We ran DFT-LDA on monoclinic Zr2NiGeSi (space group C2/m) (+2.4% (001) biaxial strain) and found that its DOS within ~0.2 eV of EF is 0.529 states/eV per atom.
We ran PET-OMAD-S (machine-learned potential) on monoclinic ordered Ge0.5Sn0.5S0.5Te0.5 (space group P2/m) and found that its volume is 25 Å^3/atom.
We ran SevenNet-l3i5 (machine-learned potential) on tetragonal Ti5Mo2 (space group I4/mmm) (remark: doubtful: it relaxed to a cell whose proportions differ from the given one's by over 8%) and found that its Voigt–Reuss–Hill shear modulus is 18.21 GPa, its aggregate Young's modulus Y (VRH) is 52.27 GPa, its single-crystal elastic constant C11 is 172.9 GPa, its single-crystal elastic constant C12 is 126.6 GPa, its single-crystal elastic constant C13 is 118.0 GPa and its single-crystal elastic constant C33 is 147.1 GPa.
We ran r2SCAN+SOC on Sc5Sb4Te (space group I4/m) and found that its calculated VBM–CBM gap is 0.0 eV.
We ran PET-OMat-S (machine-learned potential) on hexagonal PdIr3Ge2 (space group P-6m2) and found that its single-crystal elastic constant C11 is 259.4 GPa, its single-crystal elastic constant C12 is 329.3 GPa, its single-crystal elastic constant C13 is 134.2 GPa, its single-crystal elastic constant C33 is 350.1 GPa and its single-crystal elastic constant C44 is 55.76 GPa.
We ran DFT-LDA on monoclinic C5H8NO3PS (space group P21/c) (under an applied pressure of 3 GPa) and found that its direction-averaged hole mass mh (harmonic mean) is 3.490 m0.
When rhombohedral TaAl5 (space group R32) is calculated with r2SCAN meta-GGA, the density is 5.481 g/cm³, the average nearest-neighbour interatomic distance is 2.738 Å, the lattice parameter a is 4.995 Å, the length of lattice vector c is 13.29 Å and the mean Ta-site bond distance (CN = 12) is 2.822 Å.
When Li3PO4 (space group P-43m) is calculated with r2SCAN meta-GGA, the calculated VBM–CBM gap is 6.3 eV. In the lab, Li3PO4 (Pnma) shows an optical gap of 8.37 eV (single crystal, 78 K, optical absorption edge at K = 100 cm-1).
When BaIn2O4 (space group R-3m) is calculated with MACE-MPA-0+D3(BJ) (machine-learned potential) (remark: without LO-TO splitting), the top zone-centre optical mode is 595 1/cm.
We ran DFT (PBEsol) on In2NSb (space group R3m) (+3% shear strain between [0001] and [11-20]) and found that its calculated VBM–CBM gap is 0.0 eV.
We ran r2SCAN meta-GGA on trigonal PdNi8CuSn2 (space group P3m1) and found that its formation energy per atom is 0.0 eV per atom.
When CrRh2Ni9 (space group P4/mmm) is calculated with r2SCAN meta-GGA, the single-crystal elastic constant C13 is 164.1 GPa, the single-crystal elastic constant C33 is 290.5 GPa, the single-crystal elastic constant C44 is 136.6 GPa, the maximum site-projected spin moment is 2.754 μB, the Hill-averaged Poisson ratio is 0.290 and the polycrystalline P-wave velocity is 5.967 km/s.
We ran DFT (PBEsol) on orthorhombic Cu3BrI2 (space group Imm2) and found that its formation energy per atom is -0.3 eV per atom.
We ran DFT (PBEsol) on trigonal PbGeSeO6 (space group P312) (uniaxially strained by +1.5% along [0001]) and found that its strain energy is 1.077 meV/atom and its stress along the uniaxial loading direction (positive for tension) is 1.802 GPa.
When monoclinic ordered Mn2HgSe0.5Te2.5 (space group Cm) is calculated with PBEsol+DMFT, the maximum long-time d-shell magnetic moment in the paramagnetic phase is 4.834 μB and the largest instantaneous d-shell magnetic moment is 4.851 μB.
We ran r2SCAN meta-GGA on Nb2Mg (space group I4/mmm) and found that its DOS within ~0.2 eV of EF is 1.170 states/eV per atom, its mean Fermi speed is 3.118 10⁵ m/s, its Voigt–Reuss–Hill shear modulus is 40.00 GPa, its aggregate Young's modulus Y (VRH) is 104.8 GPa, its single-crystal elastic constant C11 is 169.8 GPa and its single-crystal elastic constant C12 is 120.2 GPa.
We ran HSEsol on B1 zinc monoxide and found that its calculated direct band gap is 3.851 eV. Experimentally, ZnO (adamantine, P63mc) has a band gap of 3.3 eV (300 K).
We ran SevenNet-l3i5 (machine-learned potential) on tetragonal ordered Mo0.25W0.75Co2 (space group P-4m2) and found that its bulk elastic modulus is 316 GPa.
We ran DFT (PBEsol) on monoclinic cobalt disilicide (CoSi2) (space group C2/m) (using the CoGe2 cell parameters) and found that its bulk elastic modulus is 88 GPa. Experiment gives CoSi2 (Fm-3m) a bulk modulus of 158 GPa (298 K, 660 A film on Si(100), from fitted C11 and C12, Brillouin scattering).
When tetragonal Fe3Pt2Pd3 (space group P-4m2) (+1.5% (001) biaxial strain) is calculated with EAM (force field), the strain energy is 2.588 meV/atom and the average in-plane stress (tensile positive) is 1.980 GPa.
We ran HSE06 hybrid DFT on chalcopyrite CuAlSe2 (space group I-42d) and found that its calculated VBM–CBM gap is 2.3 eV. When it is measured, the band gap is 2.65 eV (chalcopyrite, 110 K, direct).
When orthorhombic CsHg2GaTe4 (space group I222) is calculated with TM, the volume is 37 Å^3/atom.
We ran PET-MAD-S 1.6 (machine-learned potential) on orthorhombic Sc2S2Se (space group Immm) (under +4.5% shear between [001] and [100]) and found that its strain energy is 6.338 meV/atom and its tangential stress is 1.983 GPa.
We ran TPSS on tetragonal Nb2Ti2BiSb (space group I4mm) (remark: doubtful: it includes the strain energy of another functional's geometry) and found that its formation energy per atom is -0.1 eV per atom.
We ran PBEsol+D3(BJ) on Li3ClI2 (space group Imm2) and found that its bulk elastic modulus is 18 GPa.
We ran DFT (PBEsol) on rhombohedral barium metastannate (BaSnO3) (space group R-3m) and found that its bulk elastic modulus is 101 GPa. In the lab, BaSnO3 (Pm-3m) shows a bulk modulus of 145.87 GPa (ceramic, 298 K, 95% dense, derived from measured E and G).
We ran rev-vdW-DF2 on monoclinic In2Ga2Te3O3 (space group Cm) and found that its DOS within ~0.2 eV of EF is 0.099 states/eV per atom.
We ran r2SCAN meta-GGA on trigonal VTi2Si3C6 (space group P3m1) and found that its formation energy per atom is -0.2 eV per atom.
When orthorhombic trichromium dicarbide (Cr3C2) (space group Cmcm) (uniaxially strained by +2.4% along [010]) is calculated with r2SCAN meta-GGA, the lattice parameter a is 2.797 Å, the lattice constant b is 9.392 Å, the length of lattice vector c is 6.787 Å, the density is 6.708 g/cm³, the average nearest-neighbour interatomic distance is 1.961 Å and the shortest Cr nearest-neighbour distance is 1.937 Å. In the lab, unstrained Cr3C2 (orthorhombic, Pnma) shows a density of 6.68 g/cm³ (theoretical density).
We ran HSE06 hybrid DFT on CdAl4SbAs3Se (space group Pm) (+2.25% biaxial strain in the (100) plane, other dimensions held) and found that its calculated direct band gap is 1.388 eV, its direction-averaged hole mass mh (harmonic mean) is 0.296 m0, its strain energy is 11.93 meV/atom and its average in-plane stress (tensile positive) is 3.325 GPa.
We ran MACE-MPA-0 (machine-learned potential) on monoclinic Co3Ag2Cu2 (space group Cm) and found that its lowest ω_opt(Γ) (< 0 if imaginary) is 69.43 1/cm.
When tetragonal GdCoGe3 (space group I4mm) (using the LaCoGe3 cell parameters) is calculated with optB86b-vdW+U+SOC, the net magnetic moment μ is 1.4 μB/atom.